We ran HSE on substitutional phosphorus on the arsenic site (5-fold site) in La₂Pd₄GeAs₃ in #21 (1 in 9) and found that its density of states within about 0.4 eV of the Fermi level is 0.328 states/eV per atom. As measured, K3Ag3As2 (R-3m) has a volume of 27.64 Å³/atom (diffraction). We ran HSE on K₃Ag₃As₂ in #166 (remark: doubtful: two programs disagree under PBEsol) and found that its volume is 28.5 Å³/atom. When substitutional cadmium on the silver site in Ca₂Pd₂Ag in #12 (1 in 6) is calculated with HSE, the density of states within about 0.4 eV of the Fermi level is 0.291 states/eV per atom. When substitutional aluminum on the boron site in SrCu₂B₂O₆ in #140 (1 in 8) is calculated with r²SCAN (remark: not the ground state; doubtful: two programs disagree under PBEsol), the net spin moment of the cell is 8 μB. We ran HSE on a (11-20) film of MgTi3O6 (about 8 Å thick (on the ordered crystal's own axes), with C for the outermost O) and found that its electron affinity is 4.27 eV. When a neutral scandium vacancy defect (6-fold site) in Sc₃AlO₆ in #12 (40-atom cell) is calculated with HISS, the theoretical widest gap near the Fermi level is 3.142 eV, the theoretical gap between filled and empty levels is 0.000 eV, the net spin moment of the cell is 3 μB and the largest spin moment on one atom is 0.742 μB. When LaPtGe2 in Cmcm is calculated with PET-OMAD-S (machine-learned potential), the energy of formation is -0.96 eV/atom. We ran MACE-MPA-0 (machine-learned potential) on Cr2MnZnF8 in C2/m (remark: not the ground state) and found that its bulk modulus is 83 GPa. When a neutral silver vacancy defect (14-fold site) in BaAg₆P₂ in #123 (36-atom cell, from the pure elements) is calculated with GGA-PBEsol, the defect formation energy is 1.10 eV. We ran PBE0 on substitutional titanium on the gallium site in LiZn₂GaSe₄ in #121 (1 in 4) and found that its theoretical gap between filled and empty levels is 2.693 eV, its net spin moment of the cell is 1 μB and its largest spin moment on one atom is 0.881 μB. We ran GGA-PBEsol on CaPb₂SnTe₄ in #10 and found that its shear modulus (Hill average) is 25.14 GPa, its Young's modulus (Hill average) is 63.42 GPa, its Poisson's ratio (Hill average) is 0.261, its longitudinal speed of sound in a polycrystal is 3.353 km/s, its transverse speed of sound in a polycrystal is 1.906 km/s and its elastic Debye temperature is 197.7 K. As measured, SiO2 (P3221) has a formation enthalpy of -910.6 kJ/mol (298.15 K, CODATA key value). We ran AM05 on keatite (SiO2) in P43212 (remark: doubtful: it includes the strain energy of another functional's geometry) and found that its energy of formation is -2.64 eV/atom.